DFT results

[r2SCAN meta-GGA] hexagonal strontium phosphide SrP (P-62m, No. 189): calculated density = 3.46 g/cm³, signed distance to the hull of all other phases (positive above) = -26 meV atom⁻¹, cohesive energy (E_coh) = 3.84 eV/atom
[r2SCAN meta-GGA] tetragonal magnesium fluoride MgF2 (I4_1/amd, No. 141): average volume per atom = 12.0 A^3/atom; vs expt.: MgF2 (P42/mnm): volume 10.73 Å³/atom (diffraction)
[r2SCAN+rVV10 with independent particles and HSE06's gap, where absorption reaches 1 per μm] orthorhombic Br4Cl3F (Amm2, No. 38) (remark: by direct transitions alone, 0.18 eV above the indirect gap): absorption onset (α = 1 μm⁻¹) = 2.98 eV
[r2SCAN meta-GGA] rhombohedral RbTeO3 (R3m, No. 160): calculated VBM–CBM gap = 0.31 eV
[r2SCAN meta-GGA] cubic zirconium ruthenium carbide ZrRu3C (Pm-3m, No. 221): E_form = -0.37 eV/atom
[r2SCAN meta-GGA] tetragonal ZrHS (P4/nmm, No. 129): calculated density = 4.78 g/cm³, cohesive energy (E_coh) = 4.83 eV/atom, N(E_F) = 0.626 per eV per atom
[r2SCAN+rVV10] tetragonal strontium niobium oxide SrNb6O (P4/nmm, No. 129): ħω_p (largest principal component) = 5.43 eV, plasma frequency anisotropy (ω_p,max − ω_p,min) = 3.81 eV
[r2SCAN meta-GGA] tetragonal lithium copper vanadium sulfide LiCu2VS4 (P-42m, No. 111): calculated density = 3.05 g/cm³, signed distance to the hull of all other phases (positive above) = -5 meV atom⁻¹, cohesive energy (E_coh) = 4.14 eV/atom
[r2SCAN meta-GGA] cubic Ca-Hg-Pb compound CaHgPb6 (Fm-3m, No. 225): calculated density = 10.37 g/cm³, cohesive energy (E_coh) = 2.60 eV/atom, N(E_F) = 0.315 per eV per atom
[HSE06 hybrid DFT] orthorhombic sodium scandium titanium oxide NaScTi2O6 (Pmc2_1, No. 26): average volume per atom = 10.3 A^3/atom
[r2SCAN meta-GGA] monoclinic technetium ruthenium germanide TcRu3Ge4 (P2_1, No. 4): transport spin polarisation P_t (negative for minority spin) = 0.0 %, smallest principal value of the plasma frequency tensor = 1.23 eV, ħω_p (largest principal component) = 2.12 eV, ρ × λ = 32.8 10⁻¹⁶ Ω m², resistivity times electron mean free path along the axis where the product is smallest = 24.2 10⁻¹⁶ Ω m², worst-axis ρλ product = 61.9 10⁻¹⁶ Ω m²
[r2SCAN+rVV10] orthorhombic Ba3I5Cl (Amm2, No. 38): lowest optic-mode frequency ω_opt,min = 45 cm^-1, highest vibrational frequency = 175 cm^-1
[r2SCAN+rVV10] inverse perovskite LiSrH3 (Pm-3m): E_form = -0.63 eV/atom
[r2SCAN meta-GGA] tetragonal barium samarium cobalt oxide BaSmCo2O6 (P4/mmm, No. 123) (remark: 4f moments left out): largest atom-resolved magnetic moment = 1.87 μB, saturation magnetisation μ_0M_s = 0.45 T, abs((N_↑ − N_↓)/(N_↑ + N_↓)) at E_F = 52 %, min(E_non-FM) − E_FM = 46 meV per magnetic atom
[a calculation of effective masses (r2SCAN on HSE06+D3's structure, without spin-orbit coupling)] monoclinic Zn5Zr2Se4Cl10 (P2, No. 3): direction-averaged hole mass = 0.97 mₑ, electron density-of-states effective mass = 4.09 mₑ, m*_e along the lightest axis = 1.91 mₑ, energy separation to the next conduction band at the CBM = 0.05 eV, density of states effective mass of holes m_dh = 1.09 mₑ, effective hole mass m_h* along the direction of smallest mass = 0.40 mₑ
[DD-r2SCANH with spin-orbit coupling] RbTaB2O6 (Pmn21): calculated VBM–CBM gap = 6.88 eV